{"compound": "tetragonal ZnNi2O4", "space_group": "I41/amd, tetragonal", "method": "Meep, on r2SCAN", "wire-grid polarizer extinction ratio at 248 nm [dB]": 24.6, "248 nm transmittance as a wire-grid polarizer [%]": 45}
{"compound": "rhombohedral CsTe2O6", "space_group": "R-3m, rhombohedral", "measured": "volume = 15.51 Å³/atom (110 K, diffraction)", "method": "DFT (r2SCAN)", "volume per atom [Å^3/atom]": 16}
{"compound": "cubic Tm2Mn2O7", "space_group": "Fd-3m, cubic", "method": "r2SCAN, at 300 K with vibrations", "phonon-corrected volume V at 300 K from the r2SCAN meta-GGA [Å^3/atom]": 10.81}
{"compound": "cubic CsPbF3", "space_group": "Pm-3m", "method": "r2SCAN+rVV10", "magnetic moment per atom [Bohr magnetons per atom]": 0.0}
{"compound": "monoclinic BaSe2S", "space_group": "P21, monoclinic", "method": "DFT (r2SCAN)", "formation energy from the elements [eV per atom]": -1.3}
{"compound": "tetragonal LiMgGaF6", "space_group": "P42nm, tetragonal", "system": "(103)-oriented surface", "method": "DFT (r2SCAN)", "surface energy per unit area [J/m²]": 0.8}
{"compound": "orthorhombic Pb(BF4)Cl", "space_group": "Pmn21, orthorhombic", "system": "(121)-oriented surface", "method": "r2SCAN+rVV10", "surface energy per unit area [J/m²]": 0.4}
{"compound": "calcite-type GaBO3", "space_group": "R-3c, rhombohedral", "method": "Boltzmann equation in r2SCAN", "r2SCAN BTE coherent share of κ_lat at 300 K [%]": 2.10, "ratio of maximum to minimum directional lattice thermal conductivity at 300 K from the Boltzmann transport equation with the r2SCAN functional": 1.03, "κ_lat along the lowest-conductivity axis (T = 300 K, BTE, r²SCAN) [W/(m·K)]": 16.93, "average relative linewidth ⟨Γ/ω⟩ at 300 K from the r2SCAN phonon Boltzmann equation [%]": 1.09, "average lattice thermal conductivity at 300 K from the Boltzmann transport equation with r2SCAN [W/(m·K)]": 17.12, "direction-averaged κL (r2SCAN, 300 K, 20 nm grains) [W/(m·K)]": 6.82}
{"compound": "tetragonal MgCdSi2P4", "space_group": "I-4, tetragonal", "method": "AMSET without the carriers' screening of phonons (r2SCAN's bands fitted to HSE06's, with spin-orbit coupling)", "AMSET-calculated hole mobility μh at 600 K [cm2/V·s]": 21, "peak thermoelectric power factor (PF) for holes calculated with AMSET at 600 K [μW/(cm K²)]": 27.9, "S (AMSET, p = 10¹⁹ cm⁻³, T = 600 K) [μV K⁻¹]": 493, "dimensionless figure of merit at 600 K, optimized over hole concentration, for an assumed phonon thermal conductivity": 1.00, "AMSET hole mobility along the second-best axis at 600 K [cm2/V·s]": 21, "inverse hole lifetime due to polar phonons in the impurity-free crystal at 600 K [per ps]": 80.1}
{"compound": "monoclinic MnTiO4", "space_group": "P21/c, monoclinic", "method": "r2SCAN+U", "theoretical smallest direct gap [eV]": 1.37}
{"compound": "monoclinic SrZnV2O7", "space_group": "P21/c, monoclinic", "method": "r2SCAN+U", "compression modulus [GPa]": 65}
{"compound": "rhombohedral Ca4TeS3", "space_group": "R3m, rhombohedral", "method": "r2SCAN+rVV10", "volume per atom [Å^3/atom]": 33}
{"compound": "SrB6", "space_group": "Pm-3m", "measured": "band gap = 1.0 eV (cubic hexaboride (CaB6 type), 20 K, ARPES)", "method": "DFT (r2SCAN)", "theoretical band gap [eV]": 0.0}
{"compound": "orthorhombic Mg2Cd3Se5", "space_group": "Cmc21, orthorhombic", "method": "DFT (r2SCAN)", "formation energy from the elements [eV per atom]": -1.0}
{"compound": "GaSiP", "space_group": "Imm2", "method": "r2SCAN+rVV10", "crystallographic density Dx [g/cm^3]": 3.55, "E_hull (compound itself excluded from the hull) [meV/atom]": 43, "E_coh [eV per atom]": 4.10}
{"compound": "tetragonal BaCuTeF", "space_group": "P4/nmm, tetragonal", "measured": "band gap = 2.3 eV (P4/nmm, 298 K, bulk)", "method": "hybrid DFT (HSE06)", "theoretical band gap [eV]": 1.9}
{"compound": "chalcopyrite ZnSiP2", "space_group": "I-42d, tetragonal", "method": "DFT (r2SCAN)", "largest principal value of the r2SCAN BTE lattice thermal conductivity tensor at 300 K [W/(m·K)]": 27.84}
{"compound": "Sc3MoB7", "space_group": "Cmcm", "method": "DFT (r2SCAN)", "volume per atom [Å^3/atom]": 10}
{"compound": "rhombohedral Mn3WO6", "space_group": "R-3, rhombohedral", "method": "Boltzmann equation in r2SCAN+U", "relative contribution of phonon coherences to the lattice thermal conductivity at 300 K (BTE, r2SCAN+U) [%]": 32.72, "r2SCAN+U BTE mode-averaged phonon linewidth normalized by frequency at 300 K [%]": 6.02}
{"compound": "trigonal HfNb2C3", "space_group": "P-3m1, trigonal", "method": "r2SCAN, with independent particles", "193 nm k value of the film": 2.27, "film RI at 193 nm": 2.13}
{"compound": "cubic Sc3ZrN3", "space_group": "I-43m, cubic", "method": "linear response in r2SCAN", "total EPC strength": 0.28}
{"compound": "monoclinic Ag2ZnIn2S5", "space_group": "Cm, monoclinic", "method": "DFT (r2SCAN)", "electronic dielectric permittivity εel (r2SCAN meta-GGA)": 6.49}
{"compound": "tetragonal Cu2HgIn2", "space_group": "P4/mbm, tetragonal", "method": "DFT (r2SCAN)", "crystallographic density Dx [g/cm^3]": 9.93, "E_hull (compound itself excluded from the hull) [meV/atom]": 138, "E_coh [eV per atom]": 2.52, "electronic density of states at the Fermi level N(EF) [per eV per atom]": 0.34}
{"compound": "tetragonal MgCd4TeS4", "space_group": "I-4, tetragonal", "system": "wavelength: 670, thickness: 2500, diameter: 30, bias: 5, gap: HSE06, bands: semilocal", "method": "AMSET (on r2SCAN's bands)", "electron mobility in the photodiode [cm2/V·s]": 210.4, "μh (photodiode) [cm2/V·s]": 16.1}
{"compound": "monoclinic Sr4Ir3C5", "space_group": "C2/m, monoclinic", "method": "r2SCAN, from the optical spectrum", "free-carrier plasma energy [eV]": 2.28}
{"compound": "Th6Sn2As", "space_group": "P-62m", "method": "DFT (r2SCAN)", "magnetic moment per atom [Bohr magnetons per atom]": 0.0}
{"compound": "AuI2", "space_group": "P-1", "method": "r2SCAN+rVV10", "crystallographic density Dx [g/cm^3]": 7.32, "E_hull (compound itself excluded from the hull) [meV/atom]": 14, "E_coh [eV per atom]": 2.27}
{"compound": "orthorhombic NiRh2", "space_group": "Pnma, orthorhombic", "method": "G0W0@PBEsol", "PBEsol+G0W0 quasiparticle lifetime of electrons 2 eV above the Fermi level [fs]": 3.9, "electron IMFP at 2 eV from PBEsol-based G0W0 [nm]": 3.7, "electron IMFP at 5 eV from PBEsol-based G0W0 [nm]": 2.0, "G0W0/PBEsol hot-hole lifetime at 2 eV [fs]": 1.9, "hole inelastic mean free path at 2 eV (G0W0 on top of PBEsol) [nm]": 0.4, "λ_maj/λ_min for 2 eV electrons (G0W0/PBEsol)": 1.42}
{"compound": "orthorhombic ZrNbSi", "space_group": "Pnma, orthorhombic", "method": "DFT (r2SCAN)", "formation energy from the elements [eV per atom]": -0.8}
{"compound": "orthorhombic ScHf5Si4", "space_group": "Amm2, orthorhombic", "method": "DFT (r2SCAN)", "highest zone-centre vibrational wavenumber excluding the longitudinal-optical (LO) shift [1/cm]": 405, "frequency of the lowest-lying optical mode [1/cm]": 97, "ν(Sc) for oscillation in unison with its own images [1/cm]": 233}
{"compound": "tetragonal Y2BC2", "space_group": "I4/mmm, tetragonal", "method": "DFT (r2SCAN)", "shear modulus G [GPa]": 42, "Young's modulus [GPa]": 113}
{"compound": "cubic ErCu4Cd", "space_group": "F-43m, cubic", "method": "DFT (r2SCAN)", "formation energy from the elements [eV per atom]": -0.3}